{"compound": "rhombohedral KCu₃S₂", "space_group": "R3̄m", "method": "r²SCAN+rVV10", "ΔH_f [eV/atom]": -0.54}
{"compound": "Zr7Ti2O9", "space_group": "P-62m", "method": "r²SCAN+U", "ΔH_f [eV/atom]": -2.86}
{"compound": "orthorhombic TiNb₃", "space_group": "Immm", "method": "r²SCAN", "ΔH_f [eV/atom]": 0.03}
{"compound": "Ta2CS2", "space_group": "P3m1", "method": "HSE06+D3", "ΔH_f [eV/atom]": -1.11}
{"compound": "Al2TeS4", "space_group": "I4/m", "method": "r²SCAN", "ΔH_f [eV/atom]": -0.87}
{"compound": "monoclinic CuMg₂Se₆", "space_group": "P2₁/c", "method": "r²SCAN+rVV10", "ΔH_f [eV/atom]": -0.67}
{"compound": "FeNbO4", "space_group": "P-421m", "method": "r²SCAN+U", "ΔH_f [eV/atom]": -2.45}
{"compound": "hexagonal Ni₉In₇Ga₂", "space_group": "P6̄2m", "method": "r²SCAN", "ΔH_f [eV/atom]": -0.25}
{"compound": "GeTe3", "space_group": "R-3m", "method": "vdW-DF3-opt2", "ΔH_f [eV/atom]": 0.01}
{"compound": "tetragonal Sc₂Co", "space_group": "I4/mcm", "method": "r²SCAN", "ΔH_f [eV/atom]": -0.13, "measured": "formation enthalpy -80.2 kJ/mol, or -0.277 eV per atom (give or take 0.02, by direct synthesis calorimetry)"}
{"compound": "rhombohedral TlCu₃In₆GeTeSe₁₂", "space_group": "R3", "method": "r²SCAN+rVV10", "ΔH_f [eV/atom]": -0.52}
{"compound": "monoclinic As2Se3", "space_group": "P21/c", "method": "r²SCAN+rVV10", "ΔH_f [eV/atom]": -0.14, "measured": "formation enthalpy -102.5 kJ/mol, or -0.2125 eV/atom (monoclinic, 298.15 K)"}
{"compound": "ScTi2Ru3", "space_group": "P4/mmm", "method": "r²SCAN", "ΔH_f [eV/atom]": -0.78}
{"compound": "NaMn2FeO6", "space_group": "C2/m", "method": "r²SCAN+U", "ΔH_f [eV/atom]": -1.86}
{"compound": "monoclinic Nb₂PdTe₆", "space_group": "C2/m", "method": "r²SCAN", "ΔH_f [eV/atom]": -0.45}
{"compound": "hexagonal Na₂In₃Ge₃", "space_group": "P6₃cm", "method": "r²SCAN", "ΔH_f [eV/atom]": -0.13}
{"compound": "monoclinic NiPtP₄", "space_group": "P2₁/c", "method": "r²SCAN", "ΔH_f [eV/atom]": -0.58}
{"compound": "hexagonal NbWS₄", "space_group": "P6̄m2", "method": "vdW-DF3-opt2", "ΔH_f [eV/atom]": -1.01}
{"compound": "triclinic Bi₃Ir₈Sb₅Se₆S₂", "space_group": "P1", "method": "r²SCAN", "ΔH_f [eV/atom]": -0.46}
{"compound": "triclinic K₄Cu₂O₃", "space_group": "P1̄", "method": "r²SCAN+U", "ΔH_f [eV/atom]": -1.18}
{"compound": "Be2SeS", "space_group": "P3m1", "method": "HSE06", "ΔH_f [eV/atom]": -1.04}
{"compound": "monoclinic ThVN₃", "space_group": "C2/c", "method": "r²SCAN", "ΔH_f [eV/atom]": -1.50}
{"compound": "orthorhombic CoFe₂Te₃", "space_group": "Imm2", "method": "r²SCAN", "ΔH_f [eV/atom]": 0.04}
{"compound": "hexagonal NaBiSb", "space_group": "P6̄m2", "method": "r²SCAN+rVV10", "ΔH_f [eV/atom]": -0.17}
{"compound": "Ag3TaSe2S2", "space_group": "Pmn21", "method": "r²SCAN+rVV10", "ΔH_f [eV/atom]": -0.45}
{"compound": "rhombohedral MgN₂", "space_group": "R3̄m", "method": "vdW-DF3-opt2", "ΔH_f [eV/atom]": -0.38}
{"compound": "NaCl-type BaS", "method": "r²SCAN", "ΔH_f [eV/atom]": -2.43, "measured": "formation enthalpy -463.6 kJ/mol (cubic, 298 K)"}
{"compound": "monoclinic Zn₂BiSb₃", "space_group": "P2₁/c", "method": "r²SCAN", "ΔH_f [eV/atom]": -0.03}
{"compound": "tetragonal Li₅AgTa₂Te₈", "space_group": "P4̄2m", "method": "r²SCAN", "ΔH_f [eV/atom]": -0.71}
{"compound": "orthorhombic Sc₂Sn₃TeO₁₂", "space_group": "Cmmm", "method": "r²SCAN", "ΔH_f [eV/atom]": -2.26}
{"compound": "CdSiAs2", "space_group": "P-42c", "method": "r²SCAN+rVV10", "ΔH_f [eV/atom]": -0.13, "measured": "CdSiAs2 (I-42d): formation enthalpy -74.5 kJ/mol"}
{"compound": "Tb2CoGeO6", "space_group": "R-3", "method": "r²SCAN+rVV10", "ΔH_f [eV/atom]": -2.79}